Simulation summary

At the PBEsol level, rutile TiO2 (P42/mnm) (-1% uniaxial strain along [100]) shows a c lattice constant of 2.945 Å, a crystal density of 4.281 g cm⁻³, a mean NN distance of 1.944 Å, a smallest first-neighbour distance of titanium of 1.944 Å, a d_max from Ti to its first coordination shell of 1.974 Å and an average transverse strain of 0.381 %. Experiment gives unstrained TiO2 (rutile, P42/mnm) a = 4.587, c = 2.954 Å and a density of 4.2 g/cm³ (293 K).
At the PBE level, RuRhAl (I4mm) (remark: doubtful) shows a c lattice constant of 9.936 Å.
At the PBEsol level, BaSrBi6 (P4/mmm) (-2% [100] uniaxial strain) shows a c lattice constant of 10.27 Å, a crystal density of 9.654 g cm⁻³, a mean NN distance of 3.515 Å, a smallest first-neighbour distance of strontium of 3.507 Å, a d_max from Sr to its first coordination shell of 3.569 Å and an average transverse strain of 0.864 %.
At the r²SCAN level, Sc2In (P63/mmc) (-2.4% equibiaxial strain in (10-10)) shows a c lattice constant of 6.138 Å, a crystal density of 5.056 g cm⁻³, a mean NN distance of 2.951 Å, a smallest first-neighbour distance of indium of 2.891 Å, a d_max from In to its first coordination shell of 3.379 Å and a strain along the (10-10) plane normal of 1.840 %. In experiments on unstrained Sc2In (P63/mmc), a = 5.05, c = 6.3 Å (powder).
According to PBEsol, hexagonal WO3 (P6/mmm) (-1% biaxial strain in the (10-10) plane) has a c lattice constant of 3.770 Å, a crystal density of 6.498 g cm⁻³, a mean NN distance of 1.893 Å, a smallest first-neighbour distance of oxygen of 1.885 Å, a d_max from O to its first coordination shell of 1.907 Å and a strain along the (10-10) plane normal of 0.326 %. Measurements on unstrained WO3 (P21/c) find a density of 7.16 g/cm³ (crystalline, approximate). Measurements on unstrained WO3 (P6/mmm) find a = 7.298, c = 3.899 Å (powder, diffraction).
According to PBEsol, TiNiSi4 (R-3m) (-1% [11-20] uniaxial strain) has a c lattice constant of 22.66 Å, a crystal density of 4.211 g cm⁻³, a mean NN distance of 2.351 Å, a smallest first-neighbour distance of titanium of 2.572 Å, a d_max from Ti to its first coordination shell of 2.740 Å and an average transverse strain of 0.308 %.
According to PBE, tetrataenite (NiFe) (+0.5% [100] uniaxial strain) has a c lattice constant of 3.567 Å, a crystal density of 8.390 g cm⁻³, a mean NN distance of 2.515 Å, a smallest first-neighbour distance of nickel of 2.515 Å, a d_max from Ni to its first coordination shell of 2.527 Å and an average transverse strain of -0.119 %. In the lab, unstrained NiFe (tetrataenite, P4/mmm) shows a density of 8.275 g/cm³ (calculated from cell). In the lab, unstrained NiFe (tetrataenite, tetraauricupride type, P4/mmm) shows a = 2.533, c = 3.582 Å (primitive tetragonal cell, Z=1).
At the PBEsol level, La3In (P63/mmc) (-2.4% equibiaxial strain in (10-10)) shows a c lattice constant of 5.426 Å, a crystal density of 7.343 g cm⁻³, a mean NN distance of 3.249 Å, a smallest first-neighbour distance of lanthanum of 3.197 Å, a d_max from La to its first coordination shell of 3.863 Å and a strain along the (10-10) plane normal of 2.395 %.
According to r²SCAN, YScGa2O6 (P-3m1) (+3% equibiaxial strain in (10-10)) has a c lattice constant of 12.05 Å, a crystal density of 5.076 g cm⁻³, a mean NN distance of 2.003 Å, a smallest first-neighbour distance of gallium of 1.945 Å, a d_max from Ga to its first coordination shell of 1.977 Å and a strain along the (10-10) plane normal of -2.974 %.
At the PBE level, Pb4SeTe3 (R-3m) (-1.5% [11-20] uniaxial strain) shows a c lattice constant of 45.11 Å, a crystal density of 7.948 g cm⁻³, a mean NN distance of 3.209 Å, a smallest first-neighbour distance of lead of 3.125 Å, a d_max from Pb to its first coordination shell of 3.272 Å and an average transverse strain of 0.473 %.
According to r²SCAN, Pt6Ge2Si (P-6) (-1.6% equibiaxial strain in (11-20)) has a c lattice constant of 3.526 Å, a crystal density of 16.34 g cm⁻³, a mean NN distance of 2.454 Å, a smallest first-neighbour distance of platinum of 2.375 Å, a d_max from Pt to its first coordination shell of 2.996 Å and a strain along the (11-20) plane normal of 3.068 %.
According to PBEsol, NbSiC2 (R3m) (-0.75% [1-100] uniaxial strain) has a c lattice constant of 16.59 Å, a crystal density of 4.982 g cm⁻³, a mean NN distance of 1.949 Å, a smallest first-neighbour distance of niobium of 2.038 Å, a d_max from Nb to its first coordination shell of 2.158 Å and an average transverse strain of 0.181 %.
According to PBEsol, TiHfSi2 (Pmmm) (remark: doubtful) has a c lattice constant of 4.305 Å.
According to PBEsol, TaNbCN (P3m1) (-1.2% biaxial strain in the (10-10) plane) has a c lattice constant of 5.787 Å, a crystal density of 9.413 g cm⁻³, a mean NN distance of 2.021 Å, a smallest first-neighbour distance of nitrogen of 2.029 Å, a d_max from N to its first coordination shell of 2.069 Å and a strain along the (10-10) plane normal of 1.850 %.
According to PBEsol, BaMnSn2 (I4/mmm) (remark: doubtful) has a c lattice constant of 23.78 Å.
According to PBEsol, NiO (R-3m) (+1.2% equibiaxial strain in (11-20)) has a c lattice constant of 7.175 Å, a crystal density of 7.016 g cm⁻³, a mean NN distance of 2.059 Å, a smallest first-neighbour distance of nickel of 2.059 Å, a d_max from Ni to its first coordination shell of 2.085 Å and a strain along the (11-20) plane normal of -1.271 %. When unstrained NiO (bunsenite, rhombohedral, R-3m) is measured, a = 2.955, c = 7.227 Å (hexagonal axes). When unstrained NiO (trigonal, R-3m) is measured, the density is 6.79 g/cm³ (296 K, X-ray density).